Simulation summary

Formula, Symmetry, Case, Functional, Theoretical VBM–CBM gap [eV], measured
α-cristobalite GeO2, P41212, -, HISS, 6.8, "GeO2 (rutile, P42/mnm): band gap 4.6 eV (single crystal, spectroscopic ellipsometry)"
K2Pt3Se4, Fmmm, -, BEEF-vdW, 0.9, -
Ni4Sn5Ge3, P-43m, -, r²SCAN+SOC, 0.0, -
Cs2InBr5, P4/mmm, -, HSE06, 3.1, -
Sc3PtZn2, P-3m1, -, SOGGA11, 0.0, -
SiBr3, R-3, at 2 GPa, PBEsol+D3, 3.9, -
Mg5ZnO6, P-4m2, at 6 GPa, HSE06, 4.0, -
GaScN2, C2/m, -, HISS, 3.0, -
CsTaOBrCl3, P1, -, RS-DDH+SOC, 4.4, -
Zn5S3SeTe, R3m, -, HSE06, 1.2, -
Mg2ZnO3, P-6m2, "+2% biaxial strain in the (0001) plane, other dimensions held", HSE06, 3.4, -
Al3GaAs2Sb2, C2, -, WC, 1.0, -
Cd8S6SeTe, R3m, +2% uniaxial strain along [0001], r²SCAN50, 2.7, -
Sc2TiGa, P4/mmm, on the lattice of Sc2HfGa, HSEsol, 0.0, -
Co3Rh, Pm-3m, on the lattice of Ir3Rh, LDA (VWN), 0.0, -
VMoNi10, P-1, -, HISS, 0.0, -
Ge3Si, R3m, +2% biaxial strain in the (0001) plane, GFN1-xTB (tight binding), 0.3, -
Pd8Te, I4/mmm, -1% uniaxial strain along [001], PBEsol, 0.0, -
zinc-blende AlP, -, +2.4% uniaxial strain along [111], HSE06, 2.3, "unstrained AlP (sphalerite, F-43m): band gap 2.5 eV (298 K)"
HfTiO4, Pmn21, -, HSE06, 3.1, "HfTiO4 (orthorhombic, Pbcn): optical gap 3.42 eV (film, annealed, indirect allowed transition, XPS Hf:Ti 0.38:0.62, optical absorption)"
Ti4C3N, Pm-3m, -, MS2, 0.0, -
SiBr2Cl, C2/m, at 2 GPa, r²SCAN+D3(BJ), 4.6, -
ScAlN2, P3m1, at 2.5 GPa, HSE06, 4.5, -
6H-SiC, P63mc, +2% biaxial strain in the (11-20) plane, HSE06, 2.7, "unstrained SiC (6H, P63mc): band gap 3.0 eV (indirect)"